Calculated properties

compound  space group  system  method  remark  result  lab value
rhombohedral BiFeO3  R3c  Ti substituting for Fe, 1 in 6  r2SCAN+rVV10  doubtful: the moment doesn't fit the electron count, so bands are partly filled on this k-mesh  cell spin magnetic moment 4.125 μ_B; maximum local spin moment 3.752 μ_B  -
ordered Sn0.5Ge0.5  Cm  -  DFT (PBE)  -  density of states N(E) averaged over approximately EF ± 0.4 eV 0.160 states/eV per atom  -
MnCoP  P-62m  -  r2SCAN meta-GGA  doubtful: the average over energy may be far from the value at the Fermi level itself, and can even change the other way  density of states N(E) averaged over approximately EF ± 0.4 eV 0.421 states/eV per atom; spin polarization near the Fermi level -47.10 %  -
CsCl-type LiAg  -  (110) slab, 9.0 Å film  r2SCAN meta-GGA  -  work function Φ 3.47 eV  -
TiCo6Ge6  P6/mmm  (10-11) surface, 11.4 Å film  DFT (PBE)  -  work function Φ 4.81 eV  -
WMoTe3S  -  isolated sheet  DFT (PBEsol)  doubtful: it includes the strain energy of another functional's geometry  mixing energy relative to isostructural WMoS4 and WMoTe4 sheets 21.46 meV/atom  -
rock-salt cesium chloride  -  -  DFT (PBEsol)  -  volume per atom 41.1 Å3/atom  volume = 43.24 Å³/atom (diffraction)
Pt5InP  P4/mmm  Ge_P defect, 1 in 4  PET-MAD-S 1.6 (machine-learned potential)  -  substitution energy 0.34 eV  -
monoclinic strontium zinc tungstate  -  (010) slab, 8.5 Å film  DFT (PBEsol)  -  ionization energy 5.43 eV  -
RbNa3Li4O4  Pm  -  DFT (PBEsol)  doubtful  directional harmonic mean hole mass ⟨1/mh*⟩⁻¹ 3.182 m₀  -
scheelite-type zirconium germanate  -  (001) slab, 8.0 Å film  PBE0@PBE  -  calculated minimum direct band gap 6.364 eV  -
Hf3SnO8  Immm  Al substituting for Hf (site 1 of 2), 1 in 6  DFT-LDA  doubtful: it includes the strain energy of another functional's geometry  substitution energy 4.70 eV  -
hexagonal close-packed metallic lithium  -  Ga_Li defect, 1 in 36  revPBE  -  density of states N(E) averaged over approximately EF ± 0.4 eV 0.442 states/eV per atom  -
ordered CdSe0.25Te0.75  R3m  In_Cd defect (site 1 of 4), 6.25% In  DFT (PBEsol)  -  unit cell dimension a 4.541 angstrom; c-axis lattice parameter 44.42 angstrom; average distance from the dopant site to its 4 nearest neighbors 2.803 angstrom; volume change per atom 1.161 %  -
alpha-PbO  P4/nmm  sheet, 1 layer  LAK  -  CBM depth below vacuum 1.78 eV  -
platinum ditelluride  -  P_Te defect in a sheet, 7.14% P  r2SCAN meta-GGA  -  cell spin magnetic moment 1 μ_B; maximum local spin moment 0.199 μ_B  -